Computed values

Mg5SeS4 [I4/mmm, tetragonal] was studied in DD-r2SCANH with spin-orbit coupling, where its calculated band-gap energy equals 4.31 eV.
Within HSE06, Na2Zn(PO4)(OH) [P2_1/c, monoclinic] is found to have a calculated band-gap energy of 5.62 eV.
In experiments on KVO3 (Pbcm), the band gap is 3.1 eV (powder, 295 K, diffuse reflectance). potassium metavanadate [Pbcm, orthorhombic] was studied in r2SCAN, where its calculated band-gap energy equals 3.42 eV.
Experimentally, CuSbSe2 (Pnma) has an optical gap of 1.05 eV. Within r2SCAN, příbramite (copper antimony diselenide) is found to have a calculated band-gap energy of 0.73 eV.